First-principles data

HSE run on triclinic InAl3Fe6Si6 (space group P1, No. 1) finished: computed energy band gap = 0.96 eV
HSE run on triclinic CsGeTaS5 (space group P-1, No. 2) finished: computed energy band gap = 1.87 eV; vs expt.: CsGeTaS5 (triclinic): band gap 1.99 eV
GGA-PBEsol run on hexagonal Ga3FeLa3Ge2 (space group P-62m, No. 189) finished: computed energy band gap = 0.00 eV
HSE run on tetragonal Ta4ZrC5 (space group I4/mmm, No. 139) finished: computed energy band gap = 0.00 eV
HSE run on InCuTiMg, (110) surface slab, t ≈ 11 Å, outermost In atoms replaced with Al finished: computed energy band gap = 0.00 eV
HSE run on tetragonal SrCsCl3, (100) face, 3.9 Å thin film finished: computed energy band gap = 5.40 eV
HSE run on MgY2S3 (space group I4/mmm), (110) surface, 10.7 Å film finished: computed energy band gap = 0.00 eV
r²SCAN run on hexagonal ordered GaTe0.5Se0.5 (space group P63mc, No. 186), two-dimensional structure, 1L finished: computed energy band gap = 1.73 eV; vs expt.: GaTe0.5Se0.5 (alloy, monoclinic, C2/m): band gap 1.8 eV (nanostructure, photoluminescence)
mBEEF run on monoclinic Ti2FeSi2 (space group C2/m, No. 12) finished: computed energy band gap = 0.00 eV
HSEsol run on cubic CuMoTi2 (space group Fm-3m, No. 225) finished: computed energy band gap = 0.00 eV
HSEsol run on orthorhombic ZnMg2O3 (space group Cmc21, No. 36), (110) face, 9.8 Å thin film finished: computed energy band gap = 4.09 eV
HSE run on rhombohedral Al3Cu3Ag (space group R3m, No. 160), (11-20) face, 5.5 Å thin film finished: computed energy band gap = 0.00 eV
DFT-LDA run on orthorhombic GaY2Te (space group Cmcm, No. 63), (001) face, 6.2 Å thin film finished: computed energy band gap = 0.00 eV
HSE run on tetragonal Ni2ZrSi2 (space group I4/mmm, No. 139), (100) face, 7.5 Å thin film finished: computed energy band gap = 0.00 eV
r2SCAN+rVV10 run on tetragonal NiIr4Y5 (space group P4/mmm, No. 123), (110) face, 9.4 Å thin film finished: computed energy band gap = 0.00 eV
HSE run on monoclinic Y4LaAs5 (space group C2/m, No. 12), (100) face, 11.9 Å thin film finished: computed energy band gap = 0.41 eV
HISS+SOC run on orthorhombic BiIrS (space group Pca21, No. 29), (100) face, 6.1 Å thin film finished: computed energy band gap = 0.83 eV
HSE run on tetragonal PtMgBaGe2 (space group I-4m2, No. 119), (100) face, 4.4 Å thin film finished: computed energy band gap = 0.00 eV
HSE run on monoclinic IrNaRbKBr6 (space group Cm, No. 8) finished: computed energy band gap = 3.19 eV
HSE run on cubic Pt (space group Fm-3m, No. 225), (311) face, 9.5 Å thin film finished: computed energy band gap = 0.00 eV; vs expt.: bulk Pt (Fm-3m): band gap 0 eV (a metal, no gap)
GGA-PBEsol run on trigonal Sc2C (space group P-3m1, No. 164), (10-10) face, 5.7 Å thin film finished: computed energy band gap = 0.00 eV
HISS run on tetragonal Cu2NiCo2 (space group I4mm, No. 107) finished: computed energy band gap = 0.00 eV
GGA-PBEsol run on W3Ta2, (001) surface slab, film thickness ~8 Å, {100}-oriented with respect to the parent cubic axes, Mo in place of the outermost W finished: computed energy band gap = 0.00 eV
HSE run on orthorhombic Co3WTi2Ge3 (space group Amm2, No. 38), (010) face, 10.5 Å thin film finished: computed energy band gap = 0.00 eV